DFT results

Task: estimate the DFT-HSE06 result for Ca4N2ClI in P-6m2 (at 4 GPa).
Answer: mean atomic volume 19.7 A^3/atom

Q: What does DFT-PBEsol give for CaZnSSe in Pmm2?
A: The mean atomic volume is 25.9 A^3/atom.

Q: What does r²SCAN+rVV10 give for BeCu2GeSe4 in I-42m?
A: The mean atomic volume is 20.0 A^3/atom.

Q: What does r²SCAN+rVV10 give for SnB2TiO6 in R-3 (+0.8% biaxial strain in the (11-20) plane)?
A: The mean atomic volume is 11.1 A^3/atom.

Task: estimate the MACE-MPA-0 (machine-learned potential) result for MnOsAl intermetallic in P4/nmm.
Answer: mean atomic volume 12.9 A^3/atom

Task: estimate the PET-OMat-S (machine-learned potential) result for InAl2N3 in P3m1 (+0.75% biaxial strain in the (10-10) plane).
Answer: mean atomic volume 12.5 A^3/atom

Task: estimate the DFT-PBEsol result for Hg2Zn3S3Te2 in Cm.
Answer: mean atomic volume 24.6 A^3/atom

Task: estimate the AFQMC result for zinc-blende magnesium oxide.
Answer: mean atomic volume 12.0 A^3/atom
Measurements on MgO (Fm-3m) find a volume of 9.35 Å³/atom (300 K, diffraction).

Task: estimate the DFT-r2SCAN result for AsN6Sb in R3.
Answer: mean atomic volume 11.8 A^3/atom

Q: What does DFT (LDA) give for Ba2AgP in R-3m?
A: The mean atomic volume is 34.8 A^3/atom.

Task: estimate the optB88-vdW result for CaCuGeSi2 in I4mm.
Answer: mean atomic volume 18.1 A^3/atom

Task: estimate the DFT-PBEsol result for InGa4Sb5 in R3m (at 1.5 GPa).
Answer: mean atomic volume 28.9 A^3/atom

Q: What does DFT-PBEsol give for K6OTe2 in Fm-3m?
A: The mean atomic volume is 32.8 A^3/atom.

Q: What does DFT-PBEsol give for Re5Ga intermetallic in Cmmm (+1.5% biaxial strain in the (100) plane)?
A: The mean atomic volume is 14.7 A^3/atom.

Task: estimate the r²SCAN+rVV10 result for B4Ba2CuIr2Rh in C222.
Answer: mean atomic volume 17.0 A^3/atom

Q: What does DFT-HSE06 give for AlAs4In4P in R3m (-2% uniaxial strain along [11-20])?
A: The mean atomic volume is 26.5 A^3/atom.

Task: estimate the PET-OMat-S (machine-learned potential) result for Hf3N4 (hafnium(IV) nitride) in C2/m (-1.5% biaxial strain in the (001) plane).
Answer: mean atomic volume 12.9 A^3/atom
Experiment gives unstrained Hf3N4 (I-43d) a volume of 10.75 Å³/atom (diffraction).

Task: estimate the DFT-PBEsol result for ScBiO3 (scandium bismuth oxide) in Cc (-3% biaxial strain in the (001) plane).
Answer: mean atomic volume 12.9 A^3/atom
As measured, unstrained ScBiO3 (C2) has a volume of 13.73 Å³/atom (diffraction).

Task: estimate the DFT-HSE06 result for NbMoN (niobium molybdenum nitride) in Pmn21.
Answer: mean atomic volume 12.5 A^3/atom

Q: What does DFT-r2SCAN give for TiIr4Pt intermetallic in F-43m?
A: The mean atomic volume is 15.6 A^3/atom.

Task: estimate the PBEsol+D3(BJ) result for NaCaCdSb (sodium calcium cadmium antimonide) in F-43m.
Answer: mean atomic volume 24.6 A^3/atom

Q: What does mBEEF give for V4GaGe (vanadium gallium germanide) in P4/mmm (-2% biaxial strain in the (001) plane)?
A: The mean atomic volume is 13.1 A^3/atom.

Q: What does DFT-PBEsol give for CClO2Si in C2/m?
A: The mean atomic volume is 20.8 A^3/atom.

Task: estimate the MS-PBEl result for Ca2CdZnSe4 (calcium cadmium zinc selenide) in R3m.
Answer: mean atomic volume 31.5 A^3/atom